Simulation summary

When Pb substituting for As in NaSn2As2 (R-3m) (1 in 14) is calculated with r2SCAN meta-GGA (remark: doubtful: it includes the strain energy of another functional's geometry), the substitution energy is 1.1 eV.
When Ba<sub>3</sub>SrSn<sub>4</sub>O<sub>8</sub> (P1, triclinic) is calculated with DFT (PBEsol), the hole effective mass (harmonic mean over directions) is 0.840 m₀ and the energy of mixing ΔE<sub>mix</sub> (reference states: BaSnO<sub>2</sub> and SrSnO<sub>2</sub>, both in space group P21/c) is 5.388 meV per atom.
When the (100) surface of HfZrO4 (P21) (5.0 Å film) is calculated with DFT (PBE), the ionisation energy is 7.4 eV.
When substitutional N on the O site (N<sub>O</sub>) (next to 1 Ge and 2 Si) in GeSiO<sub>4</sub> (Cmmm, orthorhombic) (1-in-16 replacement) is calculated with optB86b-vdW (remark: doubtful), the total spin moment per cell is 1 Bohr magnetons and the largest local spin magnetic moment μ<sub>spin</sub> is 0.555 Bohr magnetons.
When the (1 1 0) face of Sc<sub>2</sub>InN<sub>3</sub> (I4/mmm, tetragonal) (slab thickness = 9.2 Å) is calculated with PET-OMat-S (machine-learned potential), the surface energy per unit area is 0.9 J/m^2.
We ran PBE+D3 on the (10-11) face of K<sub>3</sub>P (P6<sub>3</sub>/mmc, hexagonal) (slab thickness = 8.9 Å) and found that its EA is 2.1 eV.
When the (11-20) surface of CuPt-ordered InGaSb2 (R3m) (8.9 Å film) is calculated with DFT-LDA, the average nearest-neighbour interatomic distance is 2.664 Å, the vertical distance between the film's topmost and bottommost nuclei is 7.572 Å and the closest atom–atom distance is 2.613 Å.
We ran DFT (PBE) on SrH<sub>2</sub> (Fm-3m, cubic) and found that its length of lattice vector a is 5.865 Å, its D<sub>calc</sub> is 2.951 g/cm³, its average nearest-neighbour interatomic distance is 2.540 Å and its closest atom–atom distance is 2.540 Å. As measured, SrH2 (orthorhombic, Pnma) has a density of 3.26 g/cm³.
We ran DFT (PBEsol) on the (10-10) surface of C14 HfAl2 (P63/mmc) (4.5 Å film) (remark: doubtful: it includes the strain energy of another functional's geometry) and found that its surface energy per unit area is 1.8 J/m^2.
When the (10-10) face of hexagonal Pd<sub>2</sub>Ge (slab thickness = 11.6 Å) is calculated with DFT (PBEsol), the DOS within ~0.2 eV of E<sub>F</sub> is 0.293 states/eV per atom.
When the (010) surface of Ca2Cu (Pnma) (4.1 Å film) is calculated with DFT (PBEsol), the surface energy per unit area is 0.7 J/m^2.
When the (0001) surface of α-quartz GeO2 (P3221) (9.6 Å film) is calculated with PBE0@PBE, the theoretical band gap is 6.1 eV. As measured, bulk GeO2 (hexagonal, quartz type, P3121) has a band gap of 6.6 eV.
We ran PW91 on a neutral Ag monovacancy (V<sub>Ag</sub>) in CoAgAl<sub>2</sub> (P4/mmm, tetragonal) (32-site supercell) and found that its DOS within ~0.4 eV of E<sub>F</sub> is 0.371 states/eV per atom, its spin polarization P close to the Fermi level is 8.71 %, its total spin moment per cell is 4.096 Bohr magnetons and its largest local spin magnetic moment μ<sub>spin</sub> is 0.549 Bohr magnetons.
We ran TPSS on the (100) surface of HfSnO4 (P21/m) (11.3 Å film) and found that its EA is 4.6 eV.
When an atomically thin sheet of HfZrTa<sub>2</sub>Se<sub>8</sub> is calculated with DFT (PBE), the ΔE<sub>f</sub> is -1.0 eV atom⁻¹.
When the (11-20) face of CaIn<sub>2</sub> (P6<sub>3</sub>/mmc, hexagonal) (slab thickness = 7.3 Å) is calculated with r2SCAN meta-GGA (remark: doubtful: it includes the strain energy of another functional's geometry), the surface energy per unit area is 0.8 J/m^2.
When YRe<sub>2</sub>GeC (Cmcm, orthorhombic) is calculated with PET-OMat-S (machine-learned potential), the mean atomic volume is 16 Å3/atom.
When WMoS4 (Cmmm) is calculated with revTPSS (remark: doubtful: it includes the strain energy of another functional's geometry), the ΔE<sub>f</sub> is -0.4 eV atom⁻¹.
When Au3Li (Pm-3m) is calculated with PET-OMAD-S (machine-learned potential), the mean atomic volume is 16 Å3/atom. Measurements on it find a volume of 15.68 Å³/atom (diffraction).
We ran PBE+rVV10L on the (0 0 1) face of tetragonal LaC<sub>2</sub> (slab thickness = 13.1 Å) and found that its DOS within ~0.2 eV of E<sub>F</sub> is 0.339 states/eV per atom.
We ran DFT (PBEsol) on Mg<sub>2</sub>CdZnO<sub>4</sub> (Pm, monoclinic) and found that its hole effective mass (harmonic mean over directions) is 1.027 m₀, its G<sub>VRH</sub> is 35.22 GPa, its VRH Young's modulus is 96.31 GPa, its Voigt-Reuss-Hill Poisson ratio ν<sub>VRH</sub> is 0.367, its speed of sound (longitudinal, polycrystalline) is 5.987 km s⁻¹ and its transverse wave speed c<sub>T</sub> in a polycrystalline solid is 2.743 km s⁻¹.
When substitutional Sn on the Al site (Sn<sub>Al</sub>) (site 2 of 4) in Al<sub>8</sub>As<sub>7</sub>Sb (C2, monoclinic) (1-in-16 replacement) is calculated with DFT-LDA (remark: doubtful: it includes the strain energy of another functional's geometry), the substitution energy is 1.7 eV.
We ran SCAN on the (0 0 1) face of KF (Fm-3m, cubic) (slab thickness = 15.9 Å) (remark: doubtful: it includes the strain energy of another functional's geometry) and found that its surface energy per unit area is 0.2 J/m^2.
We ran DFT (PBEsol) on the (1 0 0) face of Au<sub>3</sub>In (Pmmn, orthorhombic) (slab thickness = 4.7 Å) and found that its DOS within ~0.2 eV of E<sub>F</sub> is 0.373 states/eV per atom.